Computed values

HSE06 predicts that O5Sc4 in I4/m has a theoretical electronic band gap of 0.0 eV. HSE06 gives the (110) surface of MoRh2Ti3 in P4/mmm (film 6.6 angstroms in thickness) a theoretical electronic band gap of 0.0 eV. HSE12s+SOC gives GaIr3Y2 in R-3m a density of states within about 0.4 eV of the Fermi energy of 0.501 states/eV per atom. PET-OMAD-S (machine-learned potential) gives In5N4P in R3m an incompressibility of 109 GPa. BLYP predicts that an antimony substitutional on zinc (next to 2 S and 2 Se) in Cd2S2Se3Zn3 in Imm2 (1 out of 9) (remark: doubtful: the moment doesn't fit the electron count, so bands are partly filled on this k-mesh) has a total magnetization of the cell of 0.833 Bohr magnetons and a largest local spin magnetic moment μ_spin of 0.452 Bohr magnetons. PET-OMat-S (machine-learned potential) gives the (001) surface of ScPtGe in Pnma (7.4 Å film) a specific surface energy of 1.5 J m⁻². r2SCAN gives the (100) surface of Si2V3 in P4/mbm (film 12.6 angstroms in thickness) a specific surface energy of 2.8 J m⁻². PET-OMat-S (machine-learned potential) gives B4C4LaLu in P4/m a VRH shear modulus G of 108.8 GPa, a VRH-averaged elastic modulus E of 268.9 GPa, a highest zone-center phonon frequency of the computed cell of 1321 1/cm, a formation energy referenced to the P4/mbm phases of LuB2C2 and LaB2C2 of 26.95 meV per atom, a Poisson's ratio (Voigt–Reuss–Hill average) of 0.235 and a longitudinal sound velocity vl (polycrystalline) of 7.075 km s⁻¹. PET-OMat-S (machine-learned potential) predicts that Ge3Hf3Ni2Si in Cm has a cell volume per atom of 16 Å3/atom. HSE06 gives the (001) surface of Ba2F6Pb in Immm (film 19.2 angstroms in thickness) an EA of 0.5 eV. PBEsol gives a neutral palladium-on-germanium antisite in Ge2La3PdSn3 in P31m (supercell size: 27 atoms, reference: pure elements) a defect formation energy of -0.6 eV. r2SCAN gives Zn4Sn3GeN8 in P1 a conduction-band effective mass of 0.10 m₀. r2SCAN predicts that a cobalt substitutional on gold in AuNaO2 in Cmcm (1 out of 8) has an energy of substitution of -2.4 eV. TM gives a neutral sodium vacancy in AgF4Na in I4/mcm (24-atom supercell) a total magnetization of the cell of 0.972 Bohr magnetons and a largest local spin magnetic moment μ_spin of 0.100 Bohr magnetons. r²SCAN+D3(BJ) gives GeS2 in P21/c a cell volume per atom of 24 Å3/atom. As measured, GeS2 (I-42d) has a volume of 22.88 Å³/atom (diffraction). SevenNet-l3i5 (machine-learned potential) predicts that the (10-11) surface of Ag2Mg6Pt in P-3m1 (film 3.7 angstroms in thickness) has a specific surface energy of 0.7 J m⁻².